Computed values

With DFT-r2SCAN, we obtain for La2Al2I (P63/mmc) a Drude plasma frequency calculated with r2SCAN of 2.87 eV, a r2SCAN square-wire resistivity ρ (w = 8 nm, T = 300 K) of 40.3 μΩ·cm, a Ziman resistivity ρe-ph at T = 77 K (r²SCAN) of 6.01 μΩ·cm, a temperature coefficient of resistivity (TCR) due to electron-phonon scattering at 300 K, calculated with r2SCAN of 0.36 % per K, a Drude relaxation time at 300 K (r2SCAN) of 18.0 fs and a resistivity anisotropy ρ_max/ρ_min (r2SCAN) of 10.16.

With r2SCAN+rVV10, we obtain for LiSr2Sn3 (Pmmn) a formation energy per atom of -0.68 eV atom⁻¹.

Calculations on PbGeBr2Cl2 (Pm) with optB86b-vdW yield a D_calc of 4.60 g/cm3.

Calculations on BaSnO2 (C2/c) with r2SCAN, averaged at 300 K yield an avg. mh* of 1.71 m0.

Calculations on SrCaIBr3 (P21) with r2SCAN+rVV10 yield a static dielectric constant κ of 8.5.

Calculations on ThH2Br2 (P-3m1) with optB86b-vdW yield an average volume per atom of 19.4 Å^3/atom.

With DFT-r2SCAN, we obtain for Na4MgCr3O12 (Cc) a magnetic moment per atom of 0.00 μB/atom.

Calculations on Mo2CH (P63/mmc) with time-dependent LDA yield a main EELS peak energy (TDDFT) of 26.3 eV.

With Boltzmann equation in r2SCAN, we obtain for Li4TiGeO6 (C2/m) a relative coherence contribution to the lattice thermal conductivity at 300 K (BTE, r2SCAN) of 21 %, an avg. lattice thermal conductivity (LTC) at 300 K with the r2SCAN meta-GGA of 4.1 W/m-K, a κL,max/κL,min at 300 K (r2SCAN, BTE) of 1.85, a lowest directional κL at 300 K (r2SCAN, phonon BTE) of 2.65 W/m-K and an average phonon linewidth-to-frequency ratio at 300 K from the Boltzmann transport equation with r2SCAN of 4.5 %.

With an independent-particle absorption spectrum (r2SCAN, shifted to HSE06's gap), we obtain for T2-MgAl2C2 (P-3m1) an ε∞ (IPA) of 6.91, an IPA birefringence Δn(0) in the static limit of 0.196, an independent-particle refractive index in the long-wavelength limit of 2.63, a polarization anisotropy of the absorption onset of 0.01 eV and a calculated absorption onset relative to the band gap of 1.34 eV.

With DFT-r2SCAN, we obtain for Sr3Co(CN)3 (P63/m) (temperature: 300) a largest principal value of the r2SCAN BTE lattice thermal conductivity tensor at 300 K of 3.33 W/m-K, a lattice thermal conductivity along the least conductive direction at 300 K (r2SCAN) of 1.77 W/m-K, a κph anisotropy (most conductive over least conductive direction) at T = 300 K in r2SCAN of 1.9, an isotropic average of the lattice thermal conductivity tensor at 300 K without isotopic disorder (phonon Boltzmann equation, r2SCAN meta-GGA) of 2.30 W/m-K, a mean relative phonon linewidth at 300 K (r2SCAN) of 3.4 % and a relative coherence contribution to the lattice thermal conductivity at 300 K (BTE, r2SCAN) of 12 %.

Calculations on Tl2HgGeS4 (I-42m) with DFT-r2SCAN yield an effective mass of electrons of 0.54 m0.

With DFT-HSE06, we obtain for LiGaSeS (Cc) a magnetic moment per atom of 0.00 μB/atom.

With r2SCAN+rVV10, we obtain for Na2PbSe2 (P-3m1) a D_calc of 5.08 g/cm3, a decomposition energy ΔEd (compound minus competing phases) of 34 meV atom⁻¹ and an E_coh per atom of 3.14 eV atom⁻¹.

With r2SCAN+rVV10, we obtain for palladium selenite (P21/m) a static dielectric constant κ of 6.6.

With DFT-r2SCAN, we obtain for CaCu2S2 (P-3m1) a formation energy per atom of -1.10 eV atom⁻¹.

Calculations on RbAuCl2 (I4/mcm) with r2SCAN+rVV10 yield a magnetic moment per atom of 0.00 μB/atom.

With DFT-r2SCAN, we obtain for BaSc2Si3O10 (P21/m) a high-frequency dielectric constant ε∞ of 3.25, a wavenumber of the lowest optical phonon at the Γ point of 81 cm⁻¹, a maximum zone-center phonon frequency with LO-TO splitting of 1099 cm⁻¹ and an average polar-mode frequency ⟨ω⟩ of 165 cm⁻¹.

Calculations on SrCuSb (P63/mmc) with DFT-HSE06 yield a calculated band gap Eg of 0.50 eV.

With r2SCAN+rVV10, we obtain for NaCl-type barium monoxide a D_calc of 6.06 g/cm3 and an E_coh per atom of 5.37 eV atom⁻¹. Experimentally, it has a density of 5.992 g/cm³ and a cohesive energy of 5.04 eV per atom (with the zero-point motion left in, extrapolated to 0 K, from enthalpies of formation and atomisation).

With DFT-r2SCAN, we obtain for ordered W0.5Mo0.5O3 (Pc) a high-frequency dielectric constant ε∞ of 5.43, a wavenumber of the lowest optical phonon at the Γ point of 64 cm⁻¹, a maximum zone-center phonon frequency with LO-TO splitting of 1047 cm⁻¹, a largest principal value of Z*(Mo) of 9.30 e and a greatest of the three principal refractive indices of 2.49.

Calculations on HfTiSi (I4/mmm) with DFT-PBEsol yield an electron-phonon-coupling-weighted log-average phonon energy of 21.5 meV, a clean-limit London penetration depth of 59 nm, a clean-limit coherence length of 199 nm, a spread of SC gap Δ(k) over the FS of 48 % and a twice the first moment of the Eliashberg function α²F(ω) of 343 meV².

With Boltzmann equation in PET-MAD, on a structure that the potential relaxed and DFT didn't, we obtain for O2-type LCO (temperature: 300) a directionally averaged lattice contribution to the thermal conductivity at 300 K (MLFF + BTE) of 20.04 W/m-K, a maximum directional lattice thermal conductivity κ_lat at T = 300 K (BTE with MLIP force constants) of 27.09 W/m-K, a lattice thermal conductivity along the least conductive direction at 300 K (BTE, machine-learned potential) of 5.95 W/m-K, a κL,max/κL,min at 300 K (MLIP, BTE) of 4.56, a directionally averaged lattice thermal conductivity κL of the isotopically pure crystal at 300 K from the phonon BTE with an ML potential of 20.34 W/m-K and an average fractional linewidth Γ/ω at T = 300 K from the phonon BTE with an ML potential of 2.0 %. Measurements on LiCoO2 (R-3m) find a thermal conductivity of 4 W/(m K) (polycrystal, 280 K, steady-state).

With DFT-r2SCAN, we obtain for MgCu2Ge (Fm-3m) a width of the photon-energy interval showing hyperbolic behaviour of 0.00 eV, a CIE 1976 a,b chroma of 8, a lightness L* of 83, a CIELAB a* of -1, a colour coordinate b* of -8 and a lowest principal plasma energy of 4.97 eV.

With DFT-r2SCAN, we obtain for LiPbSb2 (P-3m1) a spectral width of the transparent region above the lowest plasmon frequency of 0.00 eV, a width of the photon-energy interval showing hyperbolic behaviour of 0.00 eV, a CIE 1976 a,b chroma of 1, a lightness L* of 96, a CIELAB a* of 0.00 and a colour coordinate b* of 1.

With DFT-r2SCAN, we obtain for strontium magnesium fluoride (Cmc21) (remark: without LO-TO splitting) a top zone-centre optical mode of 518 cm⁻¹.

Calculations on SrAsBr (P4mm) with r2SCAN+rVV10 yield a formation energy per atom of -1.68 eV atom⁻¹.

With r2SCAN+rVV10, we obtain for boron trioxide (P63/mcm) an average volume per atom of 13.2 Å^3/atom. Measurements on B2O3 (P3121) find a volume of 9.05 Å³/atom (diffraction).

With HSE06 with spin-orbit coupling, we obtain for SrCaZnBiAs (Cmc21) a HSE06 conduction-band-edge Rashba constant of 1.76 eV Å, a HSE06 single-axis weight of the spin polarisation at the bottom of the conduction band of 100 %, an overall weight of one spin axis in the CB-edge spin texture with the HSE06 hybrid functional of 100 %, a valley splitting energy at the top of the valence band with the HSE06 hybrid functional of 0.000 meV and an offset of the smallest direct gap above the band gap from the HSE06 hybrid functional with spin-orbit interaction of 0.03 eV.

Calculations on BaRh2P2 (I4/mmm) with optB86b-vdW yield a magnetic moment per atom of 0.00 μB/atom.

Calculations on CsSb2I5Cl2 (Fmm2) with r2SCAN+rVV10 yield a formation energy per atom of -0.80 eV atom⁻¹.

With PBEsol, at 300 K with vibrations, we obtain for YRu2B2 (Fddd) a V(300 K) from PBEsol including phonons of 14.12 Å^3/atom.